Computed values

formula & space group & system & method & calculated band gap [eV] & lab value \\
\hline
KLuW2O8 & C2/c & - & PBE0 & 5.91 & - \\
galena (lead sulfide) & Fm$\bar{3}$m, No. 225 & - & B3LYP & 1.52 & band gap 0.4 eV (298 K) \\
1T-HfTe2 & P-3m1 & - & r2SCANh & 0.32 & - \\
1T-germanium diiodide & - & at the r2SCAN+rVV10 geometry & HLE17 & 2.57 & band gap 2.59 eV (optical measurement) \\
tetragonal potassium azide & I4/mcm, No. 140 & - & HSE06+D3 & 5.61 & - \\
BiAgP$_{2}$Se$_{6}$ & R$\bar{3}$, No. 148 & - & rev-vdW-DF2 & 1.08 & band gap 1.4 eV (powder, 295 K, diffuse reflectance) \\
SrCu2O2 & I41/amd & - & HSEsol & 3.09 & band gap 3.3 eV \\
strontium tetraborate & Pmn2$_{1}$, No. 31 & - & vdW-DF2 & 7.09 & optical gap 10.33 eV (orthorhombic Pmn21, optical absorption edge) \\
KZn4(BO3)3 & P2/c & - & BEEF-vdW & 2.90 & - \\
orthorhombic palladium disulfide & - & single point on the r2SCAN geometry & PBE0 & 1.88 & band gap 0.7 eV \\
Ga$_{2}$BaSi$_{2}$O$_{8}$ & C2/c, No. 15 & - & PBE0 & 6.73 & - \\
zinc bromide & I4$_{1}$/acd, No. 142 & - & HSEsol & 4.72 & - \\